DFT results

We ran HSE06 on TlCdRhCl6 (space group P312) and found that its cell length a is 6.545 Å, its unit cell dimension c is 7.107 Å, its mass per unit volume is 3.983 g/cm3, its mean nearest-neighbour (NN) spacing is 2.478 Å, its minimum distance from Tl to its nearest neighbors is 3.250 Å and its maximum distance from Tl to its first-shell neighbors is 3.250 Å.
We ran r2SCAN on orthorhombic Ag1 Cu1 Pt4 Ti4 (space group Pmm2, #25) and found that its average distance d_avg from Ti to the 12 nearest atoms is 2.802 Å.
We ran HISS+SOC on tetragonal Al2 Sc1 Si1 (space group I4/mmm, #139) and found that its calculated band gap is 0.0 eV.
When monoclinic As2 Cd3 Hg1 P2 Sb4 (space group Cm, #8) is calculated with PBEsol, the heat of formation is 0.1 eV atom⁻¹.
When rhombohedral Au1 H2 Li1 (space group R-3m, #166) (-2% [11-20] uniaxial strain) is calculated with HSE06, the calculated band gap is 0.8 eV.
When cubic K3 Sb1 Te4 (space group I-43m, #217) is calculated with r2SCAN, the directionally averaged hole effective mass (harmonic mean) is 0.901 m0.
We ran HSE06 on trigonal Au2 Ca1 Ga2 Sr1 (space group P-3m1, #164) (+1.5% axial strain along [1-100] at fixed cross-section) and found that its lowest zone-center optical phonon frequency (negative if imaginary) is 56.53 cm^-1.
When rhombohedral Au1 Br1 Ca2 O2 (space group R-3m, #166) (biaxial ε∥ = -3%, (0001) plane) is calculated with AM05, the cell volume per atom is 19 Å3/atom.
We ran HSE06 on triclinic Ag1 Cl3 Sn1 (space group P1, #1) and found that its calculated band gap is 3.9 eV.
We ran HSE06 on RbInMo2O8 (space group P-3m1) and found that its cell volume per atom is 19 Å3/atom. When RbInMo2O8 (P-3m1) is measured, the volume is 18.62 Å³/atom (diffraction).
When cubic Ag1 Cu5 (space group F-43m, #216) is calculated with MS-B86bl, the heat of formation is 0.1 eV atom⁻¹.
When orthorhombic As1 P1 Sn1 Zn1 (space group I212121, #24) is calculated with revTPSS (remark: doubtful: it includes the strain energy of another functional's geometry), the heat of formation is -0.1 eV atom⁻¹.
When Ag2TeI4 (space group I4/m) (-0.8% biaxial strain in the (100) plane) is calculated with PBEsol, the cell volume per atom is 34 Å3/atom.
When cubic Co1 Pt1 Zn1 Zr1 (space group F-43m, #216) is calculated with r2SCAN, the mass per unit volume is 11.06 g/cm3, the mean nearest-neighbour (NN) spacing is 2.715 Å, the cell length a is 6.271 Å and the average Pt-site bond length (8 nearest neighbors) is 2.715 Å.
We ran PET-OMat-S (machine-learned potential) on tetragonal Cs2 O2 Zn1 (space group I4/mmm, #139) and found that its arithmetic mean of the Voigt and Reuss shear moduli is 8.39 GPa, its Young's modulus (Voigt–Reuss–Hill average) is 22.08 GPa, its elastic modulus C11 is 24.47 GPa, its elastic modulus C12 is 12.52 GPa, its elastic modulus C13 is 16.60 GPa and its elastic modulus C33 is 53.99 GPa.
We ran LDA on rhombohedral Pt3 S2 (space group R32, #155) and found that its cell volume per atom is 16 Å3/atom.
When BeGeP2 (space group I-42d) is calculated with MS2, the calculated band gap is 1.4 eV.
We ran r2SCAN on tetragonal Ag1 Au1 Cu1 P1 Se4 (space group I-4, #82) (remark: doubtful: the gap is so narrow that the bands may be inverted) and found that its directionally averaged hole effective mass (harmonic mean) is 0.104 m0.
When tetragonal Ga2 N1 Sc4 (space group I4/mmm, #139) (constrained to the Y4Ga2N lattice) is calculated with PBEsol, the calculated band gap is 0.0 eV.
We ran HISS on tetragonal Ge2 Hg1 Ni1 Y1 (space group I-4m2, #119) ((001) in-plane biaxial strain of +2.25%, no out-of-plane cell relaxation) and found that its lowest zone-center optical phonon frequency (negative if imaginary) is 24.41 cm^-1.
We ran PBEsol on tetragonal Ag1 Ni2 V1 (space group P4/mmm, #123) (constrained to the VPd2Ag lattice) and found that its lowest zone-center optical phonon frequency (negative if imaginary) is 60.37 cm^-1.
We ran r2SCAN on rhombohedral C1 O1 Zr2 (space group R3m, #160) and found that its average DOS within approximately ±0.2 eV of the Fermi level is 0.136 states/eV per atom, its direction-averaged Drude plasma frequency is 2.062 eV, its basal-plane Drude plasma energy ħω_p is 2.218 eV, its intraband plasma frequency ωp (E ∥ c) is 1.709 eV, its orientation-averaged ρλ product is 45.89 10⁻¹⁶ Ω m² and its (ρλ)_ab is 38.99 10⁻¹⁶ Ω m².
We ran SevenNet-l3i5 (machine-learned potential) on orthorhombic Ge1 Si1 Sn1 (space group Imm2, #44) and found that its lowest zone-center optical phonon frequency (negative if imaginary) is 53.94 cm^-1.
When fluorite-type CoSi2 is calculated with LDA, the average DOS within approximately ±0.2 eV of the Fermi level is 0.336 states/eV per atom and the average vF is 7.585 10⁵ m/s.